DFT results

Calculations on MoW3S7Te [P3m1, No. 156] with HISS yield a calculated direct band gap of 1.254 eV.
With evGW@r2SCAN, we obtain for Rb2SrSn2S4 (rubidium strontium tin sulfide) [C2/m, No. 12] a calculated direct band gap of 2.097 eV.
With HSE06, we obtain for Ca3HfMn2O9 (calcium hafnium manganese oxide) [P-3m1, No. 164] (on the lattice of Sr3HfMn2O9) a calculated direct band gap of 3.340 eV and a max. atomic spin moment ms of 2.887 Bohr magnetons.
With r2SCAN, we obtain for Ag2InAsSe4 [I-4, No. 82] a calculated direct band gap of 1.308 eV.
With GW (G₀W₀@HSE06), we obtain for rhombohedral Sb2Te3 [R-3m, No. 166] (+2.4% shear strain between [11-20] and [1-100]) a calculated direct band gap of 0.314 eV.
With HSE06+D3(BJ), we obtain for anatase TiO2 [I41/amd] a calculated direct band gap of 3.978 eV. As measured, it has a smallest direct gap of 3.5 eV (anatase).
With r2SCAN, we obtain for Sn4SiCGe4 [P1, No. 1] (at 1 GPa) a calculated direct band gap of 0.149 eV.
With HSE06, we obtain for Cs3NbO4 (cesium niobium oxide) [Imm2, No. 44] (-0.75% biaxial strain in the (001) plane) a calculated direct band gap of 4.789 eV, an energy difference ΔE with respect to the unstrained lattice of 0.551 meV/atom and an average in-plane stress (tensile positive) of -0.320 GPa.
With LDA, we obtain for KCN [Cc, No. 9] (at 1.5 GPa) a calculated direct band gap of 4.422 eV.
Calculations on scheelite SrWO4 [I4_1/a, No. 88] (-3.6% biaxial strain in the (110) plane) with DD-RSH-CAM yield a calculated direct band gap of 7.511 eV.
With HSE06, we obtain for tetragonal ZrO2 (+1.5% shear strain between [001] and [110]) a calculated direct band gap of 5.835 eV, an energy difference ΔE with respect to the unstrained lattice of 0.238 meV/atom and a shearing stress (τ) of 0.451 GPa. Experimentally, ZrO2 (tetragonal, P42/nmc) has a smallest direct gap of 5.87 eV (film, nanostructure, 5 nm layers in Al2O3 nanolaminate, Al2O3 absorption subtracted, optical transmission and reflection).
Calculations on SrSn2Se3 (strontium tin selenide) [Immm, No. 71] with mBJ yield a calculated direct band gap of 1.127 eV.
Calculations on Hf2SnS2Se4 [P3m1, No. 156] (at 2 GPa) with rev-vdW-DF2 yield a calculated direct band gap of 1.107 eV.
With DD-r2SCANH, we obtain for Sn6H16O4P2 [P-1, No. 2] a calculated direct band gap of 3.941 eV.
With r2SCAN, we obtain for Sr3PbS4 [P4/mmm] (on the lattice of Sr3CaS4) a calculated direct band gap of 1.696 eV.
With r2SCAN+D3(BJ)-ATM+SOC, we obtain for C12H24N2S2 [P-1] a calculated direct band gap of 2.270 eV.
Calculations on Sn3Zr2SSe9 [P3m1, No. 156] (-1.5% uniaxial strain along [11-20]) with HSE06+D3 yield a calculated direct band gap of 1.491 eV, an energy difference ΔE with respect to the unstrained lattice of 2.023 meV/atom and a σ (uniaxial, tension positive) of -1.664 GPa.
With PBE0, we obtain for HgAlInSe2Te2 [C2, No. 5] a calculated direct band gap of 2.234 eV.
With HSE06, we obtain for CdCN2 [R-3m, No. 166] a calculated direct band gap of 3.695 eV.
Calculations on Sr3In2O6 [I4/mmm] (+1.5% biaxial strain in the (001) plane) with DD-PBE0 yield a calculated direct band gap of 3.230 eV.
Calculations on AuIF6 [Fm-3m, No. 225] with HSE06 yield a calculated direct band gap of 2.726 eV and a hole eff. mass (directional harmonic avg.) of 0.474 m₀.
With HSE06, we obtain for wurtz-stannite AgCd2GaS4 (-1.5% biaxial strain in the (001) plane) a calculated direct band gap of 2.224 eV. When unstrained AgCd2GaS4 (Pmn21) is measured, the band gap is 2.28 eV (single crystal, 297 K, optical absorption edge).
With HSE06, we obtain for Co8P8Te5Se3 [P1] a calculated direct band gap of 1.296 eV and a hole eff. mass (directional harmonic avg.) of 0.379 m₀.
Calculations on Sn3P4 (tin phosphide) [P-43m, No. 215] (+1.6% biaxial strain in the (111) plane, other dimensions held) with HSE06 yield a calculated direct band gap of 1.480 eV, a median photon energy hν for optical transitions of 4.463 eV, an energy difference ΔE with respect to the unstrained lattice of 4.698 meV/atom and an average in-plane stress (tensile positive) of 1.853 GPa.